{"formula": "MgZrO3", "sg": "R3c", "xc": "DFT-r2SCAN", "ε_∞": 4.02, "lowest Γ-point optical vibrational wavenumber [1/cm]": 199, "top of the phonon spectrum at Γ with the LO–TO correction applied [1/cm]": 757, "mean polar phonon frequency [1/cm]": 286}
{"formula": "RbNaO", "sg": "P4/nmm", "xc": "DFT-r2SCAN", "ε_∞": 3.11, "lowest Γ-point optical vibrational wavenumber [1/cm]": 80, "top of the phonon spectrum at Γ with the LO–TO correction applied [1/cm]": 395, "wavenumber of the lowest infrared-active vibration [1/cm]": 80, "Δn(0)": 0.428}
{"formula": "monoclinic Lu4Al2O9", "sg": "#14", "xc": "r2SCAN0", "ε_∞": 3.23, "lowest Γ-point optical vibrational wavenumber [1/cm]": 64, "top of the phonon spectrum at Γ with the LO–TO correction applied [1/cm]": 947}
{"formula": "triclinic Cu2ZnSiTeSe3", "sg": "#1", "xc": "r2SCANh", "ε_∞": 7.92, "lowest Γ-point optical vibrational wavenumber [1/cm]": 59, "top of the phonon spectrum at Γ with the LO–TO correction applied [1/cm]": 407}
{"formula": "rhombohedral Zn3BeS4", "sg": "#160", "xc": "B3LYP", "ε_∞": 5.08, "lowest Γ-point optical vibrational wavenumber [1/cm]": 62, "top of the phonon spectrum at Γ with the LO–TO correction applied [1/cm]": 616}
{"formula": "orthorhombic SrSnO3", "sg": "#62", "xc": "DFT-r2SCAN", "ε_∞": 3.98, "min. optical phonon freq. [1/cm]": 97, "top of the phonon spectrum at Γ with the LO–TO correction applied [1/cm]": 750}
{"formula": "Na2MgGeO4", "sg": "Pc", "xc": "DFT-r2SCAN", "ε_∞": 2.59, "lowest Γ-point optical vibrational wavenumber [1/cm]": 110, "top of the phonon spectrum at Γ with the LO–TO correction applied [1/cm]": 817, "polar coupling factor 1/ε(∞) − 1/ε(0)": 0.20005}
{"formula": "monoclinic BaCrTeO6", "sg": "#5", "xc": "HSE06, on the structure from r2SCAN", "ε_∞": 3.71}
{"formula": "Sr3CrO6", "sg": "Cmc21", "xc": "DFT-r2SCAN", "ε_∞": 4.72, "lowest Γ-point optical vibrational wavenumber [1/cm]": 33, "top of the phonon spectrum at Γ with the LO–TO correction applied [1/cm]": 923, "mean polar phonon frequency [1/cm]": 46}
{"formula": "Ba2OTe", "sg": "P4/nmm", "xc": "HSEsol", "ε_∞": 4.36, "lowest Γ-point optical vibrational wavenumber [1/cm]": 17, "top of the phonon spectrum at Γ with the LO–TO correction applied [1/cm]": 347}
{"formula": "defect chalcopyrite CdAl2Te4", "sg": "#82", "xc": "HSEsol", "ε_∞": 7.05, "lowest Γ-point optical vibrational wavenumber [1/cm]": 54, "top of the phonon spectrum at Γ with the LO–TO correction applied [1/cm]": 344}
{"formula": "orthorhombic LaSbS3", "sg": "#62", "xc": "DFT-r2SCAN", "ε_∞": 8.57}
{"formula": "K2Sb4S7", "sg": "C2/c", "xc": "DFT-r2SCAN", "ε_∞": 6.58}
{"formula": "zinc blende BeTe", "xc": "DFT-HSE06", "ε_∞": 6.81, "lowest Γ-point optical vibrational wavenumber [1/cm]": 471, "top of the phonon spectrum at Γ with the LO–TO correction applied [1/cm]": 509, "experiment": "electronic permittivity = 6.9"}
{"formula": "ordered inverse spinel Zn2TiO4", "xc": "DFT-HSE06", "ε_∞": 4.34, "lowest Γ-point optical vibrational wavenumber [1/cm]": 89, "top of the phonon spectrum at Γ with the LO–TO correction applied [1/cm]": 740}
{"formula": "cubic pyrochlore Ca2Ta2O7", "xc": "DFT-HSE06", "ε_∞": 4.12, "lowest Γ-point optical vibrational wavenumber [1/cm]": 55, "top of the phonon spectrum at Γ with the LO–TO correction applied [1/cm]": 921}
{"formula": "orthorhombic BaBi2Nb2O9", "sg": "#36", "xc": "HSEsol", "ε_∞": 5.11, "lowest Γ-point optical vibrational wavenumber [1/cm]": 25, "top of the phonon spectrum at Γ with the LO–TO correction applied [1/cm]": 915}
{"formula": "reidite (ZrSiO4)", "sg": "#88", "xc": "DFT-r2SCAN", "ε_∞": 4.23, "lowest Γ-point optical vibrational wavenumber [1/cm]": 200, "top of the phonon spectrum at Γ with the LO–TO correction applied [1/cm]": 1022, "mean polar phonon frequency [1/cm]": 296, "experiment": "ZrSiO4 (phase not stated): electronic permittivity = 3.8 (from refractive index squared)"}
{"formula": "hexagonal Cs3VF8", "sg": "#186", "xc": "r2SCAN+U", "ε_∞": 2.50, "lowest Γ-point optical vibrational wavenumber [1/cm]": 15, "top of the phonon spectrum at Γ with the LO–TO correction applied [1/cm]": 628, "mean polar phonon frequency [1/cm]": 93}
{"formula": "ZnTiN2", "sg": "Pna21", "xc": "DFT-r2SCAN", "ε_∞": 7.24, "lowest Γ-point optical vibrational wavenumber [1/cm]": 125, "top of the phonon spectrum at Γ with the LO–TO correction applied [1/cm]": 822, "mean polar phonon frequency [1/cm]": 404}
{"formula": "triclinic LiCdBO3", "sg": "#2", "xc": "r2SCANh", "ε_∞": 3.01, "lowest Γ-point optical vibrational wavenumber [1/cm]": 74, "top of the phonon spectrum at Γ with the LO–TO correction applied [1/cm]": 1400}
{"formula": "SrZn2O3", "sg": "Cmc21", "xc": "r2SCAN0", "ε_∞": 3.30, "lowest Γ-point optical vibrational wavenumber [1/cm]": 86, "top of the phonon spectrum at Γ with the LO–TO correction applied [1/cm]": 606}
{"formula": "LiCaAlN2", "sg": "P21/c", "xc": "r2SCANh", "ε_∞": 4.60, "lowest Γ-point optical vibrational wavenumber [1/cm]": 138, "top of the phonon spectrum at Γ with the LO–TO correction applied [1/cm]": 787}
{"formula": "monoclinic KLa2NbO6", "sg": "#14", "xc": "DFT-HSE06", "ε_∞": 3.85, "lowest Γ-point optical vibrational wavenumber [1/cm]": 23, "top of the phonon spectrum at Γ with the LO–TO correction applied [1/cm]": 737}